DFT (PBEsol) run on SmKO2 [P63/mmc] finished: magnetic moment = 1.2 μ_B/atom
HSE06@PBE run on GaAl3O6 [R3], +1% [11-20] uniaxial strain finished: computed direct band gap = 6.609 eV; vs experimental value: GaAl3O6 (alloy, R-3c): band gap = 7.88 eV (film, XPS energy-loss onset)
DFT (PBE) run on manganese(II) telluride (MnTe) [Fm-3m], spin-unpolarized finished: electronic DOS in a window of about ±0.4 eV centered on the Fermi energy = 2.829 states/eV per atom, energy relative to the FM-initialized state = 1598 meV per Mn atom
PET-OMat-S (machine-learned potential) run on Mn3Co [P4/mmm] finished: C44 = 100.1 GPa, Hill-averaged Poisson ratio = 0.307, longitudinal sound velocity vl (polycrystalline) = 5.293 km s⁻¹, aggregate shear-wave velocity VS = 2.793 km s⁻¹, Debye temperature derived from elastic moduli = 407.1 K
PET-OMat-S+D3(BJ) (machine-learned potential) run on ZrSn4S10 [P-3m1], -1.6% biaxial strain in the (0001) plane finished: cell volume per atom = 22 Å³ per atom
r2SCAN meta-GGA run on Ga2AlSb3 [Cm], Cm ordering finished: cell volume per atom = 29 Å³ per atom
DFT (PBEsol) run on LaIr3Si2 [P6/mmm] finished: cell volume per atom = 17 Å³ per atom
TPSS run on rutile MoO2 [P42/mnm] finished: electronic DOS in a window of about ±0.2 eV centered on the Fermi energy = 0.315 states/eV per atom